Simulation summary

RbAu4Sn5 (space group I-4), (211) surface by r2SCAN meta-GGA => surface energy 0.42 J/m²
B2 RuAl (space group Pm-3m, no. 221) by r2SCAN meta-GGA => volume 13.2 Å³ per atom; vs expt.: volume 13.39 Å³/atom (diffraction)
In2O3: In2O3 with 1 Ga, 1 Sn and 1 H added, and 2 In and 1 O removed, in charge state +2, structure ecef56 by PBEsol => energy from the start -0.84 eV
KCu5S3 (space group Pmma), element: Cu, temperature: 600, vacancies: 0 by PET-MAD, by classical dynamics (remark: an upper limit) => log10 of Cu's ionic conductivity (or its upper limit) at 600 K in the perfect crystal, in dynamics under a universal potential -1.73 S/cm